First-principles data

| formula | symmetry | system | method | remark | result | experiment |
|---|---|---|---|---|---|---|
| monoclinic KH2N | - | - | DFT-PBEsol | - | electron effective mass m* 0.44 m_0 | - |
| PtPdNi2Si2 | P3m1 | (11-20) surface, 5.8 Å film | DFT-PBEsol | doubtful: it includes the strain energy of another functional's geometry | surface energy γ 1.91 J m⁻² | - |
| SiC (silicon carbide) | P-6m2 | sheet, 4L | PBE0@PBE | doubtful | electron affinity (EA) 2.81 eV | SiC (6H, P63mc): electron affinity 3.8 eV |
| KHg2 | Imma | (110) surface plane, 10.8-Å-thick slab | DFT-PBEsol | - | surface energy γ 0.32 J m⁻² | - |
| MgZnNF | P-6m2 | (11-20) surface plane, 3.5-Å-thick slab | HSEsol | - | ionization energy 6.02 eV | - |
| alpha-SnSe | Pnma | sheet, 3 layers | rVV10 | - | ionization energy 4.56 eV | SnSe (orthorhombic (GeS-type, Pnma)): ionisation energy 4.92 eV ((100) face, XPS secondary cut-off) |
| WPtPd | Imm2 | (100) surface plane, 6.9-Å-thick slab | DFT-PBEsol | - | average nearest-neighbor distance ⟨d_NN⟩ 2.620 Å; vertical distance between the film's topmost and bottommost nuclei 5.500 Å; min. internuclear distance 2.528 Å | - |
| Zn3S2Se | Imm2 | (010) surface plane, 11.6-Å-thick slab | Stillinger-Weber (force field) | - | surface energy γ 1.14 J m⁻² | - |
| TiTaAl4 | Amm2 | Ga_Al center (site 3 of 4), 1 in every 24 substituted | PET-OMat-S (machine-learned potential) | - | ΔE_sub 0.15 eV | - |
| FeOCl (iron oxychloride) | Pmmn | sheet, 3L | LDA+U | not the ground state | maximum site-projected spin moment 4.213 μ_B | - |
| Ba2SnPbZr4O12 | Amm2 | - | MACE-MPA-0 (machine-learned potential) | - | G_VRH 56.59 GPa; modulus of elasticity (Hill average) 148.1 GPa; highest zone-center phonon frequency of the computed cell 750.0 1/cm; Voigt-Reuss-Hill Poisson ratio ν_VRH 0.309; longitudinal sound speed in the polycrystalline material 5.711 km/s; shear sound speed (polycrystalline) 3.005 km/s | - |
| TaSnSe4 | P2/m | sheet, 2L | DFT (LDA) | doubtful: the cells may differ in a second way, such as a distortion that only some of them made, so their differences needn't come from the stated change | cleavage energy 0.35 J m⁻² | - |
| B2 SiRu | - | neutral V_Ru center, periodic cell with 32 atoms | DFT-PBEsol | - | mean outward NN displacement Δr around the defect -0.117 Å; largest atomic shift in the host crystal 0.117 Å | - |
| alpha-iron | - | Nb_Fe center, 1 in every 32 substituted | DFT-r2SCAN | - | average DOS within approximately ±0.4 eV of the Fermi level 0.669 states/eV per atom; degree of spin polarisation around E_F -39.67 %; cell spin magnetic moment 75.71 μ_B; maximum site-projected spin moment 2.600 μ_B | - |
| TiO2 (titanium dioxide) | P6222 | (11-20) surface plane, 6.7-Å-thick slab | r²SCAN+D3(BJ)-ATM | doubtful: it includes the strain energy of another functional's geometry | surface energy γ 0.65 J m⁻² | TiO2 (rutile, P42/mnm): mean surface energy 2.2 J/m² (calorimetry) |
| Ta2AsP | P-6m2 | neutral V_P center, periodic cell with 36 atoms | r²SCAN+SOC | - | average DOS within approximately ±0.4 eV of the Fermi level 0.231 states/eV per atom | - |